Calculated properties

| formula | symmetry | system | method | remark | result | measured |
|---|---|---|---|---|---|---|
| tetragonal Sn3GeO8 | No. 115 | biaxially strained by +2% in the (110) plane | PBEsol | doubtful | static dielectric constant 15.7 | - |
| Sr2SnO4 | Pbam | on the lattice of Ca2SnO4 | HSE06 | - | calculated smallest direct gap 4.828 eV | unstrained Sr2SnO4 (Cmce): optical gap 4.6 eV (roughly, at an unstated temperature, by optical absorption) |
| rhombohedral Rb3Ag3Sb2 | No. 166 | same cell size and shape as Cs3Ag3Sb2 | DD-RSH-CAM | - | calculated band gap 2.10 eV | - |
| rhombohedral Tl2Ga2AlAs5 | No. 160 | - | PET-OMAD-S (machine-learned potential) | - | lowest optical phonon at the zone centre (negative if imaginary) 23.32 cm⁻¹ | - |
| hexagonal Pd2B | No. 194 | - | PBEsol | doubtful; without LO-TO splitting | highest zone-center phonon frequency 570 cm-1 | - |
| monoclinic Ge2SnS4 | No. 12 | - | PET-OMAD-S (machine-learned potential) | - | formation energy -0.31 eV/atom | - |
| rhombohedral BaCoF6 | No. 166 | - | PBEsol | doubtful | formation energy -2.58 eV/atom | - |
| trigonal Cs2PdC2 | No. 164 | - | HSE06 | - | density 4.408 g/cm³; mean distance to the nearest neighbour 2.244 Å; lattice constant a 5.706 Å; lattice constant c 5.295 Å; mean distance from the Cs site to its 12 nearest neighbours 3.693 Å | a = 5.624 Å (X-ray powder diffraction) |
| tetragonal Au4Ag2ZnCd | No. 139 | - | PBEsol | - | transverse speed of sound in a polycrystal 1.334 km/s; elastic Debye temperature 175.9 K | - |
| tetragonal GaAl2As2Sb | No. 119 | uniaxial strain ∥ [100]: +1.5% | DD-r²SCANH | - | calculated band gap 1.57 eV | - |
| rhombohedral KZn2BO3Cl2 | No. 155 | - | PBE0 | without LO-TO splitting | highest zone-center phonon frequency 1285 cm-1 | - |
| Ti2CuNi3Al2 | P-4m2 | - | r2SCAN | - | resistivity from phonons at 300 K (in the basal plane) 43.08 μΩ cm; resistivity from phonons at 300 K (along c) 41.85 μΩ cm; electron-phonon coupling constant λ 0.504; electrons' mean free path at 300 K 2.982 nm | - |